Simulation summary

HfGeO4 in P-421m by PBEsol => harmonic average of the effective mass of holes over crystal directions 1.927 m_0
CoPd2NiGe4 in Pm by MACE-MPA-0 (machine-learned potential) => bulk modulus B_0 126 GPa
WPt3SSe7 in P3m1 by LDA => formation energy -0.32 eV/atom
Rb2O6IBr in R3m by GLLB-SC => computed band gap 5.36 eV
Ta5NbN3 in Cm, biaxially strained by -1% in the (001) plane by MACE-MPA-0 (machine-learned potential) => energy difference ΔE with respect to the unstrained lattice 3.371 meV per atom, mean in-plane stress (negative in compression) -3.970 GPa
Li2AuSb in F-43m by r2SCAN => V/N 17.5 Å3/atom; vs measured: volume 16.71 Å³/atom (diffraction)
GeSi2 in Cm, +0.75% uniaxial strain along [001] by LDA => harmonic average of the effective mass of holes over crystal directions 0.171 m_0
InGa2P3 in Imm2, at 2 gigapascals by PBEsol => distance from Ga to its farthest first-shell neighbor 2.354 Å, volumetric change -2.389 %
MgMnCo2Ag2 in P21/m by SevenNet-l3i5 (machine-learned potential) => bulk modulus B_0 104 GPa
Fe8CN in Fm-3m by HSE06 => total magnetic moment per atom 2.33 μ_B/atom
GeSiO4 in P21, +1.5% biaxial strain in the (001) plane, other dimensions held by B3LYP => computed band gap 6.05 eV
Ba3CdP2O in P4/mmm by PBE0 => computed band gap 1.96 eV
SnSe2, isolated sheet, biaxial strain ε_∥ = +1.5% by PBEsol => computed direct band gap 1.118 eV
LiLaPbP2 in Pmmm by PBE => lattice constant a 4.080 Å, b-axis lattice constant 4.176 Å, cell parameter along the c axis 6.509 Å, mass per unit volume 6.214 g/cm3, average nearest-neighbour interatomic distance 2.703 Å
wurtzite GaSb in P63mc, -1% uniaxial strain along [11-20] by PBEsol => lattice constant a 4.307 Å, cell parameter along the c axis 7.110 Å, mass per unit volume 5.604 g/cm3, average nearest-neighbour interatomic distance 2.635 Å, shortest Ga–neighbor distance in the first coordination shell 2.635 Å, distance from Ga to its farthest first-shell neighbor 2.654 Å; vs measured: unstrained GaSb (F-43m): density 5.6 g/cm³ (solid at its melting point)
Hf2TiSiO8 in I-4m2, under uniaxial strain of +2.4% in the [110] direction, other dimensions fixed by PBEsol => average nearest-neighbour interatomic distance 1.788 Å, distance from Hf to its farthest first-shell neighbor 2.331 Å
InGa2AlS6 in R3 by MACE-MPA-0 (machine-learned potential) => formation energy -0.61 eV/atom
Na2BiSbO6 in R3 by PBE => lattice constant a 5.534 Å, cell parameter along the c axis 16.25 Å, mass per unit volume 5.466 g/cm3, average nearest-neighbour interatomic distance 2.109 Å, shortest Bi–neighbor distance in the first coordination shell 2.131 Å, distance from Bi to its farthest first-shell neighbor 2.169 Å
GeSi2O6 in C222, under uniaxial strain of +3% in the [001] direction, other dimensions fixed by PBEsol (remark: doubtful) => harmonic average of the effective mass of holes over crystal directions 2.704 m_0
AuNiSnBi in P3m1 by MACE-MPA-0 (machine-learned potential) => V/N 21.8 Å3/atom
ordered Cd0.5Zn0.5Te in Cm by GLLB-SC => harmonic average of the effective mass of holes over crystal directions 0.242 m_0
CoNiO2 in P2/m, biaxially strained by +2.4% in the (001) plane by SevenNet-l3i5 (machine-learned potential) (remark: doubtful: it relaxed to a cell whose proportions differ from the given one's by over 8%) => V/N 9.9 Å3/atom
ZnGePAs in I212121, +2% strain applied along the [010] axis by PBE => computed direct band gap 0.470 eV
Mo3Os in Pm-3n, on the lattice of Nb3Os by TPSS => density of states within about 0.2 eV of the Fermi energy 1.211 states/eV per atom
Ba2SrSi6N2O12 in P3, at 12 gigapascals by MACE-MPA-0 (machine-learned potential) => V/N 12.3 Å3/atom
Mg2ZnO3 in P-6m2, -1.2% strain applied along the [1-100] axis by PBEsol => V/N 11.2 Å3/atom
B2 TiRu by PBEsol => density of states within about 0.2 eV of the Fermi energy 0.267 states/eV per atom, mean Fermi speed 6.651 10⁵ m/s
CSi2 in P-3m1, -0.75% strain applied along the [11-20] axis by PBEsol => density of states within about 0.2 eV of the Fermi energy 0.226 states/eV per atom, energy difference ΔE with respect to the unstrained lattice 0.301 meV per atom, uniaxial stress (tension positive) -0.977 GPa
GeSb2SeTe3 in Imm2 by AM05 (remark: doubtful: it includes the strain energy of another functional's geometry) => formation energy -0.03 eV/atom
WReS4 in P-6m2, at 1.5 gigapascals by rev-vdW-DF2 => total magnetic moment per atom 0.00 μ_B/atom
ZnAl2O4 spinel in Fd-3m by rSCAN (remark: doubtful) => harmonic average of the effective mass of holes over crystal directions 0.937 m_0
SrZrZn6Ge3 in P-6 by BLYP => density of states within about 0.4 eV of the Fermi energy 0.301 states/eV per atom